First-principles data

ordered MoS0.75Se0.75Te0.5 [Cm] / r²SCAN+D3(BJ) / calculated widest gap near the Fermi level 0.534 eV / calculated gap between filled and empty levels 0.534 eV
Ba4N2HBr [R-3m], neutral missing Ba atom (3-fold site), 32 atoms per supercell / SCAN+rVV10 / calculated widest gap near the Fermi level 0.936 eV / calculated gap between filled and empty levels 0.236 eV
MnPbNa2Cl6 [R3], Mn-site Sb, 1 out of 4 / DFT-HSE06 (remark: doubtful: the run may have ended in a false, metastable or unconverged electronic or spin state) / calculated widest gap near the Fermi level 2.949 eV / calculated gap between filled and empty levels 0.000 eV
CuBiHfS4 [Imma], Zr substituting for Hf, 1 in 4 / DFT-HSE06 / calculated widest gap near the Fermi level 1.160 eV / calculated gap between filled and empty levels 1.160 eV
SO3 [P21/c], S-site Fe, 1 out of 8 / DFT-HSE06 (remark: doubtful) / calculated widest gap near the Fermi level 2.961 eV
MnSe [I-4m2] / DFT-HSE06 / calculated widest gap near the Fermi level 3.222 eV / calculated gap between filled and empty levels 3.222 eV / largest spin moment on one atom 4.491 μB; vs experiment: MnSe (NaCl type, Fm-3m): band gap 2.5 eV
TiBa2O4 [P21/c] / SCAN0 / calculated widest gap near the Fermi level 6.835 eV / calculated gap between filled and empty levels 6.835 eV
ordered Cd0.125Zn0.875Se0.125Te0.875 [Pm], neutral native Zn interstitial, 32 atoms per supercell / PBEsol+D3(BJ) / calculated widest gap near the Fermi level 0.334 eV / calculated gap between filled and empty levels 0.334 eV
SnCdO2 [P1] / DFT (LDA) / calculated widest gap near the Fermi level 0.837 eV / calculated gap between filled and empty levels 0.837 eV
ZnSr2TeO6 [C2/m] / optB88-vdW / calculated widest gap near the Fermi level 1.726 eV / calculated gap between filled and empty levels 1.726 eV; vs experiment: band gap 4.14 eV (powder, 298 K, diffuse reflectance)
Ta2NbVO10 [Amm2], Mo substituting for Ta (site 1 of 2), 1 in 4 / DFT-HSE06 / calculated widest gap near the Fermi level 1.927 eV / calculated gap between filled and empty levels 0.878 eV / net spin moment of the cell 1 μB / largest spin moment on one atom 0.420 μB
HgCu2O4 [I41/amd], neutral Hg-on-Cu antisite, 28 atoms per supercell / DFT-HSE06 / calculated widest gap near the Fermi level 1.233 eV / calculated gap between filled and empty levels 1.233 eV / net spin moment of the cell 1 μB / largest spin moment on one atom 0.189 μB
ordered Cd0.5Zn0.5S [I-4m2], Zn-site In, 1 out of 8 / DFT-r2SCAN / calculated widest gap near the Fermi level 1.496 eV / calculated gap between filled and empty levels 0.000 eV
YFrO2 [P63/mmc], neutral native O interstitial, 32 atoms per supercell / rVV10 / calculated widest gap near the Fermi level 2.000 eV / calculated gap between filled and empty levels 0.605 eV
ordered MoSe1.25Te0.75 [Pm] / r²SCAN+rVV10 / calculated widest gap near the Fermi level 0.853 eV / calculated gap between filled and empty levels 0.853 eV
ordered In0.5Al0.5P0.5Sb0.5 [P2221], Sb-site Si, 1 out of 8 / DFT-PBEsol / calculated widest gap near the Fermi level 0.266 eV / calculated gap between filled and empty levels 0.000 eV
Cd6S4SeTe [R3], neutral missing S atom (site 1 of 2), 24 atoms per supercell / DSH / calculated widest gap near the Fermi level 2.210 eV / calculated gap between filled and empty levels 2.210 eV
ordered Sn0.125Ge0.875Se [Pm], neutral missing Se atom (site 5 of 8), 32 atoms per supercell / rev-vdW-DF2 / calculated widest gap near the Fermi level 0.417 eV / calculated gap between filled and empty levels 0.417 eV
MgIn2O4 [Imma], Ge substituting for In (6-fold site), 1 in 8 / DFT (LDA) / calculated widest gap near the Fermi level 1.257 eV / calculated gap between filled and empty levels 0.000 eV
Tl3Cu3Ta2S8 [P1], Se substituting for S (site 1 of 4), 1 in 16 / SCAN+rVV10 / calculated widest gap near the Fermi level 2.064 eV / calculated gap between filled and empty levels 2.064 eV
AlGa2P3 [Pm], Al-site Si (site 1 of 2), 1 out of 4 / SCAN+rVV10 / calculated widest gap near the Fermi level 1.570 eV / calculated gap between filled and empty levels 0.000 eV
SiO2 [P6322], Si-site Re, 25% Re-doped / WC / calculated widest gap near the Fermi level 3.208 eV; vs experiment: undoped SiO2 (phase not stated): band gap 9.0 eV (300 K)
Zn5CdS3Se3 [Cm], neutral missing Se atom (site 2 of 3), 36 atoms per supercell / DD-r²SCANH / calculated widest gap near the Fermi level 3.164 eV / calculated gap between filled and empty levels 3.164 eV
FeCuI4 [C2] / DFT-PBEsol / calculated widest gap near the Fermi level 0.411 eV / calculated gap between filled and empty levels 0.411 eV